Computed values

According to PBEsol, MnCoS (F-43m) (at 1.5 GPa) has a density of states within about 0.2 eV of the Fermi level of 0.608 states/eV per atom, a mean Fermi velocity of 2.523 10⁵ m/s, a spin polarisation near the Fermi level of 99.71 % and a largest spin moment on one atom of 3.111 μB.

According to optB88-vdW, manganese phosphorus trisulfide (MnPS3) (C2/m) (+1.6% biaxial strain in the (001) plane) has a net moment of 0.00 μB per atom.

At the EAM (force field) level, TaMo6 (Fmmm) (+3% uniaxial strain along [010], other dimensions held) shows an energy relative to the unstrained cell of 17.33 meV/atom and a uniaxial stress, positive in tension of 11.32 GPa.

According to PBE, ScAlO3 (I4/mcm) has an energy of formation of -3.06 eV per atom.

According to PBEsol, PdCo4Fe5 (P4/mmm) (-0.5% biaxial strain in the (001) plane) has a lattice constant a of 2.739 Å, a lattice constant c of 15.18 Å, a density of 9.060 g/cm³, a mean distance to the nearest neighbour of 2.437 Å, a shortest distance from Pd to its first shell of neighbours of 2.646 Å and a longest distance from Pd to its first shell of neighbours of 2.739 Å.

At the PBE level, a sheet of HfTiS2Se2 (+1.5% uniaxial strain along a shortest lattice vector) shows an energy relative to the unstrained cell of 1.917 meV/atom and a uniaxial stress, positive in tension of 1.071 N/m.

According to PBEsol, K4BiVCl12 (R-3m) has a volume of 27.2 Å³ per atom.

According to PBEsol, iridium monosilicide (IrSi) (Pm-3m) has a volume of 13.2 Å³ per atom. In experiments on IrSi (Pnma), the volume is 13.99 Å³/atom (diffraction).

At the SevenNet-0+D3(BJ) (machine-learned potential) level, CuSrBaO3 (Imm2) (-2% biaxial strain in the (001) plane) shows an energy relative to the unstrained cell of 6.704 meV/atom and a mean in-plane stress, positive in tension of -3.527 GPa.

According to PBE+D3(BJ), Mg2AsBr (R3m) (at 4 GPa) has a calculated smallest direct gap of 0.321 eV.

According to PBE, ordered Hf0.5Zr0.5O2 (C2/m) (+1% biaxial strain in the (010) plane, other dimensions held) has a hole mass (harmonic mean over directions) of 0.720 m_e, an energy relative to the unstrained cell of 3.534 meV/atom and a mean in-plane stress, positive in tension of 5.329 GPa.

According to PBEsol, WSiC2 (P3m1) (+2.4% biaxial strain in the (10-10) plane) has a density of states within about 0.2 eV of the Fermi level of 0.358 states/eV per atom.

At the PBEsol level, ordered Ga0.5Al1.5O3 (R-3) (R-3 order with 50% unlike pairs) shows a density of 4.625 g/cm³, a mean distance to the nearest neighbour of 1.870 Å, a lattice constant a of 4.833 Å and a lattice constant c of 26.27 Å.

At the PBE level, Nb4CN3 (Cmmm) shows a density of states within about 0.2 eV of the Fermi level of 0.412 states/eV per atom, a shear modulus (Hill average) of 152.6 GPa, a Young's modulus (Hill average) of 390.2 GPa, a Poisson's ratio (Hill average) of 0.279, a longitudinal speed of sound in a polycrystal of 7.851 km/s and a transverse speed of sound in a polycrystal of 4.349 km/s.

At the optB88-vdW level, ScLuSi2S7 (C2) (at 8 GPa) shows a calculated smallest direct gap of 1.774 eV.

At the SevenNet-0 (machine-learned potential) level, NiVSi (F-43m) shows a bulk modulus of 171 GPa.

At the r2SCAN level, KNaAl2Te4 (I422) (+3% uniaxial strain along [001], other dimensions held) shows a calculated smallest direct gap of 1.970 eV.

According to PBE, sulphur (S) (C2/m) has a mean distance from the S site to its 6 nearest neighbours of 2.829 Å.

According to rev-vdW-DF2, ordered In0.5Ga0.5N (Pmmn) (remark: doubtful: the gap is so narrow that the bands may be inverted) has a hole mass (harmonic mean over directions) of 0.111 m_e.

At the PBEsol level, ScGaInAlO6 (Cm) (+0.8% uniaxial strain along [010]) shows a mean electron mass of 0.33 electron masses.

According to LAK, Nb2Ta2AsP3 (C2) (remark: doubtful) has a density of states within about 0.2 eV of the Fermi level of 0.087 states/eV per atom.

At the HSE06@PBE level, ordered In0.75Ga0.25Se (P3m1) (-0.75% uniaxial strain along [1-100]) shows a calculated smallest direct gap of 1.011 eV.

According to PBEsol+D3(BJ), AlB3N4 (Imm2) (at 1 GPa) (remark: doubtful) has a hole mass (harmonic mean over directions) of 1.130 m_e.

At the PBE level, Ta2Nb3N5 (P-6m2) (-1.2% biaxial strain in the (0001) plane) shows a density of states within about 0.2 eV of the Fermi level of 0.075 states/eV per atom.